V$_{2}$NbSi$_{6}$ [C222] by MACE-MPA-0 (machine-learned potential) => volume 13.3 Å³ per atom
ordered WS$_{1.5}$Se$_{0.5}$ [P$\bar{6}$m2] by PBE+D3(BJ) => volume 18.0 Å³ per atom
Ta$_{2}$ZrSi$_{6}$ [C222], (010)-plane biaxial strain: -2.4% by PBE => volume 14.7 Å³ per atom
ordered InP$_{0.6}$Sb$_{0.4}$ [I$\bar{4}$m2] by PBE => volume 30.7 Å³ per atom
In$_{2}$ScY$_{3}$N$_{6}$ [Pmmm], (001)-plane biaxial strain: +2% by PET-OMAD-S (machine-learned potential) => volume 13.7 Å³ per atom
Ge$_{4}$SiC$_{3}$ [P3m1] by PBEsol => volume 14.8 Å³ per atom
Mn5B2Si [I4/mcm] by PBE => volume 9.9 Å³ per atom
CuPt-ordered Ga2AsSb [R3m] by MACE-MPA-0 (machine-learned potential) => volume 26.8 Å³ per atom
palladium silicide [P6$_{3}$/mmc] by PET-OMat-S (machine-learned potential) => volume 14.4 Å³ per atom [measured: Pd2Si (P-62m): volume = 13.94 Å³/atom (diffraction)]
tin tetrabromide [P2$_{1}$/c], pressurized to 6 GPa by r2SCAN+D3(BJ) => volume 27.3 Å³ per atom [measured: SnBr4 (P21/c) at ambient pressure: volume = 38.96 Å³/atom (diffraction)]
NiTiCa$_{2}$O$_{6}$ [P4/mmm] by PET-OMat-S (machine-learned potential) => volume 11.1 Å³ per atom
ordered W$_{0.25}$Mo$_{0.75}$ [Immm] by EAM (force field) => volume 15.8 Å³ per atom
gamma-nickel by LDA => volume 10.1 Å³ per atom [measured: volume = 10.94 Å³/atom (293 K, diffraction)]
ZrGe$_{3}$O$_{8}$ [Pmmm] by PBEsol => volume 10.4 Å³ per atom
ordered Sn$_{0.375}$Ge$_{0.625}$ [P$\bar{4}$3m] by MACE-MPA-0 (machine-learned potential) => volume 27.4 Å³ per atom
NaK$_{5}$S$_{3}$ [P$\bar{6}$2m] by r2SCAN => volume 32.6 Å³ per atom
ScNbO4 [Cmmm] by PBEsol => volume 11.8 Å³ per atom
Ni$_{3}$Cu [Pm$\bar{3}$m], pressurized to 8 GPa by EAM (force field) => volume 10.7 Å³ per atom
dicobalt silicide [P6$_{3}$/mmc] by rev-vdW-DF2 => volume 10.5 Å³ per atom [measured: Co2Si (Pnma): volume = 10.89 Å³/atom (diffraction)]
PtHfSe$_{4}$ [C2/m], (100)-plane biaxial strain: -1.5% by rev-vdW-DF2 => volume 23.1 Å³ per atom
ordered HgS$_{0.5}$Te$_{0.5}$ [P3m1] by Stillinger-Weber (force field) => volume 29.0 Å³ per atom
Al$_{9}$Ta$_{2}$Ti [Fmmm], (001)-plane biaxial strain: +1% by PET-OMat-S (machine-learned potential) => volume 16.2 Å³ per atom
In2SbAs [P-4m2], P-4m2 order with 22% unlike pairs by PBE => volume 32.6 Å³ per atom
2H-Si$_{0.5}$Ge$_{0.5}$ by Tersoff (force field) => volume 21.3 Å³ per atom